DFT results

compound  space group  system  method  remark  result  observed
USb2  P4/nmm  +1.5% uniaxial strain along [100]  vdW-DF-cx+SOC  doubtful: the run may have ended in a false, metastable or unconverged electronic or spin state  maximum local spin moment 1.319 μB; magnitude of the largest atomic orbital magnetic moment 2.056 μB  unstrained USb2 (P4/nmm): ordered moment 1.88 μB (for U)
Ca2MnO3Br  P4/nmm  -  rVV10  not the ground state; without LO-TO splitting  maximum zone-center phonon frequency (no LO-TO splitting) 587 cm-1  -
Pb2SnO4  I4/mmm  -  hybrid DFT (HSE06)  -  cell volume per atom 15 Å³/atom  -
AlInPAs  P3m1  -  PBEsol+D3(BJ)  -  calculated electronic band gap 0.9 eV  -
In₃Ni₂  P3̄m1  ε = +2.4% along [0001], all other strain components zero  SCAN  -  density of states within about 0.2 eV of the Fermi energy 0.304 states/eV per atom  -
Mn₂KBr₇  Cmmm  -  DFT (r2SCAN)  not the ground state  net magnetization 0.8 μB/atom  -
ZnCa  Pnma  -  HISS  -  density of states within about 0.2 eV of the Fermi energy 0.530 states/eV per atom  -
Ni₈PtPdCo₂  C2/m  -  hybrid DFT (HSE06)  doubtful  formation enthalpy -0.2 eV per atom  -
RuCr₂  Fd3̄m  -  MN12-SX  -  density of states within about 0.2 eV of the Fermi energy 0.670 states/eV per atom  -
AgZn2GaO4  C2  -  DFT (r2SCAN)  -  strong optical absorption onset E_onset at 10 μm⁻¹ 2.973 eV; reflectance R at λ = 589 nm 12.73 %; refractive index n (λ = 589 nm) 2.056; optical extinction coefficient at a wavelength of 589 nm 0.290; refractive index n (λ = 193 nm) 2.042; optical extinction coefficient at a wavelength of 193 nm 0.593  -
HgCdTl₄Si₂Se₈  P4̄2m  -  PET-OMat-S (machine-learned potential)  -  formation enthalpy -0.5 eV per atom  -
HgZnCuBSe₄  I4̄  ε = +1% along [100], all other strain components zero  LC-ωPBE  -  calculated smallest direct gap 5.749 eV  -
TiMnFePt  Pmmm  -  MACE-MPA-0 (machine-learned potential)  doubtful: it relaxed to a cell whose proportions differ from the given one's by over 8%  Voigt–Reuss–Hill shear modulus 70.19 GPa; VRH-averaged elastic modulus E 185.1 GPa; ν_VRH 0.319; longitudinal wave velocity of the polycrystalline aggregate 5.000 km/s; polycrystalline transverse sound velocity 2.579 km/s; Debye temperature from elastic constants 357.4 K  -
AlCuNiIr  Pmmm  -  revTPSS  -  calculated electronic band gap 0.0 eV  -
BiN2F5  Immm  -1.5% biaxial strain in the (100) plane  rev-vdW-DF2  -  cell volume per atom 17 Å³/atom  -
Ni₄Nb₂TaHfSi₈  I4mm  in the ferromagnetic phase  OFR2  -  net magnetization 0.1 μB/atom  -
PdCo₃Te₈  C2/m  -  DFT-PBEsol  -  cell volume per atom 22 Å³/atom  -
HfGe  P6₃/mmc  -  DFT (r2SCAN)  -  density of states within about 0.2 eV of the Fermi energy 0.317 states/eV per atom; average band velocity magnitude at EF 5.252 10⁵ m/s  -
LuCo  Cmcm  -  DFT (r2SCAN)  -  average band velocity magnitude at EF 1.875 10⁵ m/s  -
Al₄Ti₂Y  I4/mmm  -  DFT (r2SCAN)  -  density of states within about 0.2 eV of the Fermi energy 0.892 states/eV per atom  -
AgPt₄La  F4̄3m  -  DFT (LDA)  -  density of states within about 0.2 eV of the Fermi energy 0.698 states/eV per atom  -
Mn2SiGe  P21  -  PET-OMat-S (machine-learned potential)  -  cell volume per atom 13 Å³/atom  -
TlSbF₄  C2  -  DFT-PBEsol  -  B0 14 GPa  -
Ir₂GeSi  P4/nmm  -  hybrid DFT (HSE06)  -  calculated electronic band gap 0.0 eV  -